Calculated properties

Hf-V-Mo compound HfV₄Mo₃ [P4/mmm, no. 123]
functional: SCAN
DOS within ~0.2 eV of EF: 1.133 states/eV per atom

BiInF6 [R-3]
functional: PET-MAD-S 1.6 (machine-learned potential)
remark: doubtful: it relaxed to a cell whose proportions differ from the given one's by over 8%
softest optical mode frequency at q = 0 (negative if unstable): 74.14 cm^-1

MgCdS₂ (magnesium cadmium sulfide) [P4̄m2, no. 115], -2.4% biaxial strain parallel to (001)
functional: BLYP
strain-induced change in total energy: 5.434 meV atom⁻¹
mean in-plane stress (negative in compression): -1.364 GPa

Y-Sc-Pt-Pd compound Y₂ScPt₆Pd₃ [C2/m, no. 12]
functional: DFT (LDA)
calculated Eg: 0.0 eV

Ta₂O₅ (tantalum oxide) [Cmmm, no. 65], at 3 GPa
functional: optPBE-vdW
average volume per atom: 14 Å³ per atom
experimental value: Ta2O5 (Pmmm) at ambient pressure: volume = 12.73 Å³/atom (diffraction)

Y2Co3RuP4 [C222]
functional: DFT-PBEsol
average volume per atom: 14 Å³ per atom

RuPtGeSi [Pmc21]
functional: DFT (LDA)
remark: doubtful: it includes the strain energy of another functional's geometry
enthalpy of formation: -0.5 eV/atom

ZnTe (zinc telluride) [P6₄22, no. 181], -1.2% biaxial strain parallel to (112̄0)
functional: bond-order (force field)
remark: doubtful: it relaxed to a cell whose proportions differ from the given one's by over 8%; without LO-TO splitting
highest Γ-point phonon frequency: 256 cm^-1
experimental value: unstrained ZnTe (zinc blende, F-43m): highest zone-centre phonon = 177 cm⁻¹ (single crystal, 300 K, off-resonance Raman)

Ga₂C (gallium carbide) [P6₃/mmc, no. 194]
functional: hybrid DFT (HSE06)
remark: doubtful
calculated Eg: 0.3 eV

Ac₂SeSBr₂ [P4̄m2, no. 115], +1.5% biaxial strain parallel to (001)
functional: DFT-PBEsol
calculated Eg (direct): 3.091 eV

AlBNP [Pmm2, no. 25], -2% biaxial strain parallel to (010)
functional: DFT (r2SCAN)
DOS within ~0.2 eV of EF: 0.147 states/eV per atom
mean in-plane stress (negative in compression): -4.688 GPa

Sc-Zr-Zn compound Sc₂ZrZn [P4/mmm, no. 123]
functional: PET-MAD-S 1.6 (machine-learned potential)
remark: without LO-TO splitting
highest Γ-point phonon frequency: 192 cm^-1